According to DFT-r2SCAN, ZnIn2SnN4 (#31) has a modulus of rigidity (G) of 62 GPa and an elastic modulus (E) of 163 GPa.

At the DFT-r2SCAN level, a (1 1 -2) slab of Zr4CuAl7 (#10) shows a surface formation energy of 1.92 J/m2.

At the r²SCAN+rVV10 level, Li6Cd2ZnSi3Se12 (#7) shows a mean atomic volume of 23.4 A^3/atom.

According to DFT-r2SCAN, chalcopyrite CuBSe2 has a B0 of 98 GPa.

According to r²SCAN+D4, AgRhTe4 (#10) (NSP calculation) has a ρ of 7.56 g/cm³ and a DOS at EF of 0.326 per eV per atom.

According to r²SCAN+U, La2MgSiO6 (#148) has a net magnetization of 0.00 μB/atom.

According to DD-RSH-CAM with spin-orbit coupling, BiZn2O3(OH)3 (P21/m) has a calculated bandgap of 4.27 eV.

At the DFT-r2SCAN level, Ag4MgCd8In3Se15I (#6) shows a net magnetization of 0.00 μB/atom.

According to r²SCAN+D4, La6(NH2)2As5 (#12) has a modulus of rigidity (G) of 20 GPa and an elastic modulus (E) of 52 GPa.

According to r²SCAN+rVV10, a (01-18) slab of Ca16Bi12Sc15NbS20 (#160) has a surface formation energy of 0.63 J/m2.

According to DFT-r2SCAN, V8Ru3Pd (#123) has a formation energy per atom of -0.27 eV atom⁻¹.

According to r²SCAN+rVV10, a (21-30) slab of HoErOs4 (#186) has a surface formation energy of 2.79 J/m2.

According to a learned potential, harmonic, on a structure that the potential relaxed and DFT didn't, Ba2BiNbO6 (Cmc21) has a frequency of the softest zone-centre optic mode with a machine-learning interatomic potential (negative when imaginary) of 56 cm-1, a maximum phonon frequency at Γ from a machine-learned interatomic potential (no NAC) of 833 cm-1, a minimum phonon frequency over cell-doubling q-points with a machine-learned interatomic potential (negative values denote imaginary frequencies) of 28 cm-1, a wavenumber of the largest imaginary mode from a machine-learned force field (written as negative, 0 if absent) of 0 cm-1, a maximum phonon frequency (machine-learning potential) of 834 cm-1 and an average phonon frequency from a machine-learning interatomic potential of 285 cm-1.

At the DFT-r2SCAN level, ThPd3Au4 (#99) shows a mean atomic volume of 18.2 A^3/atom.

At the DFT-r2SCAN level, Zr32BC24N7 (#123) shows a B0 of 236 GPa.

At the r²SCAN+rVV10 level, Rb2GaSb2 (#62) shows a modulus of rigidity (G) of 8 GPa and an elastic modulus (E) of 21 GPa.

At the DFT-r2SCAN level, Ta20N19 (#166) shows a mean atomic volume of 11.0 A^3/atom.

At the r²SCAN+rVV10 level, Li6ZnGe3Te2S8 (#5) shows a net magnetization of 0.00 μB/atom.

According to r²SCAN+rVV10, ZnAl2GeSb4 (#111) has a formation energy per atom of -0.11 eV atom⁻¹.

According to r²SCAN+U+rVV10, FeReO5 (#15) has a mean atomic volume of 15.1 A^3/atom.

According to DFT-r2SCAN, millerite (NiS) (NSP calculation) has a B0 of 132 GPa. Measurements on NiS (R3m) find a bulk modulus of 111 GPa (single crystal, single-crystal X-ray diffraction to 34.7 GPa).

According to r²SCAN+rVV10, a (0001) slab of RbPa3O8 (#166) has an ionization potential (IP) of 3.98 eV.

According to r²SCAN+U, Sm2MnScO6 (#2) (remark: 4f moments left out) has a net magnetization of 0.00 μB/atom.

According to r²SCAN+rVV10, the (102) surface of Sb3AsS4Br3Cl (P1) has a surface formation energy of 0.24 J/m2.

At the r²SCAN+U level, LaCu2O4 (#15) shows a B0 of 156 GPa.

At the HSE06+D3 level, LiCdInS3 (C2/m) shows a calculated direct band gap of 2.42 eV, a calculated band gap with SOC of 2.41 eV, a ρ of 4.12 g/cm³ and an energy relative to competing phases of 72 meV atom⁻¹.

At the r²SCAN+rVV10 level, cubic BaNbO3 shows a mean atomic volume of 13.7 A^3/atom. Experiment gives BaNbO3 (Pm-3m) a volume of 13.18 Å³/atom (diffraction).

At the DFT-r2SCAN level, Ni4In2RhRuO12 (#146) shows a modulus of rigidity (G) of 72 GPa and an elastic modulus (E) of 191 GPa.

According to r²SCAN+rVV10, TeS2 (#147) has a calculated direct band gap of 1.07 eV.

According to r²SCAN+rVV10, Rb2AgVSe4 (Fddd) has a formation energy per atom of -0.84 eV atom⁻¹.

At the r²SCAN+rVV10 level, In4TiSe2S6 (#160) shows a net magnetization of 0.00 μB/atom.

At the DFT-HSE06 level, Rb4TiO4 (#15) shows a mean atomic volume of 22.0 A^3/atom.